DFT results

PdNi (space group Pmmn) by PBE -> bulk modulus 175 GPa
yttrium mononitride (YN) (space group Fm-3m), (001)-oriented surface, 14.5 Å thin film by LDA -> surface energy 1.24 J/m2
InGa3AlP5 (space group R3m), (11-20) surface, 5.9 Å film by PBEsol -> computed smallest direct gap 0.571 eV
vanadium dioxide(R), (100)-oriented surface, 6.9 Å thin film by PBE -> surface energy 0.54 J/m2
BaCa2S3 (space group P-3m1), As substituting for S (next to 6 Ca), 1 in 12 by PBEsol -> net spin moment of the cell 1 μB, largest spin moment on one atom 0.305 μB
Cd2SSe (space group R3m) by PBEsol -> lattice constant a 4.201 Å, lattice constant c 20.62 Å
sodium lithium tantalum oxide (NaLiTa2O6) (space group R3) by HSE06@PBE -> computed band gap 5.17 eV
lutetium gallium oxide (LuGaO3) (space group R3c) by r2SCAN -> elastic Debye temperature 437.7 K
InZr2C MAX phase (space group P6_3/mmc), substitutional Al on the In site, site fraction 1/8 by LDA (remark: doubtful: it includes the strain energy of another functional's geometry) -> substitution energy 0.37 eV
monoclinic lithium metaborate, substitutional Cl on the O site (4-fold site), site fraction 1/16 by r2SCAN -> lattice constant a 5.655 Å, lattice constant b 4.387 Å, lattice constant c 6.618 Å, mean distance from the doped site to its nearest neighbour 1.922 Å, change in volume per atom 7.526 %
AlNaSSe (11-20) surface (space group R3m), 9.0 Å thin film by PBE -> electron affinity 2.84 eV
strontium monosilicide (SrSi) (space group Cmcm) by PBE+D4 (remark: doubtful: it includes the strain energy of another functional's geometry) -> energy of formation -0.44 eV/atom; vs experiment: formation enthalpy = -103.4 kJ/mol (powder, 298 K, Knudsen effusion mass spectrometry and weight loss)